Computed values

Compound; Space group; System; observed; Theory; Remark; Result
rhombohedral Ti2Al3Pt3; R-3m; -; -; PET-OMat-S (machine-learned potential); -; "elastic tensor component C44 61.82 GPa; Poisson's ratio (Hill) 0.289; isotropic aggregate V_P 4.957 km s⁻¹; S-wave velocity of the polycrystalline material 2.698 km s⁻¹; Debye temperature (elastic) 359.6 K"
tetragonal HfTiGe; P4/nmm; -; -; GGA-PBEsol; -; cell volume per atom 17 Å^3/atom
rhombohedral SrIn2SnO6; R-3; ε_biax = +1% in the (0001) plane; -; HSE; -; calculated energy gap 3.8 eV
MoCo3Si5; I-4m2; -; -; r2SCAN+rVV10; -; cell volume per atom 13 Å^3/atom
Na5BiO5; C2/m; -; -; AM05; doubtful; hole effective mass m_h* harmonically averaged over directions 5.545 m0
tetragonal RbCuWO4; I-4; ε_biax = -1.5% in the (001) plane; -; HSE; -; "a 5.826 Å; c-axis lattice parameter 8.006 Å; ρ 4.849 g cm⁻³; mean NN distance 1.985 Å; shortest Rb–neighbor distance in the first coordination shell 2.931 Å; largest Rb–ligand distance in the first coordination shell 3.310 Å"
HfTiIr2Co2Ga2; P-4m2; on the lattice of HfMnIr2Co2Ga2; -; LDA; -; net magnetic moment μ 0.0 μB per atom
monoclinic Pd6PbSb; Cm; -; -; r²SCAN; -; formation energy from the elements -0.3 eV/atom
monoclinic naphthalene; P21/c; external pressure of 1.5 GPa; C10H8 (P21/c) at ambient pressure: band gap = 5.5 eV (upper end of the quoted range of measured gaps); non-SCC DFTB+LJ (tight binding); -; calculated energy gap 3.7 eV
Cs5AuO2S; P4/mmm; -; -; GGA-PBEsol; -; Debye temperature (elastic) 131.6 K
tetragonal Mg2ZrCu; I4/mmm; -; -; EAM (force field); -; bulk modulus K 82 GPa
SbGaO3; P4mm; -; -; r2SCAN+D3(BJ); -; average electron effective mass 0.36 m0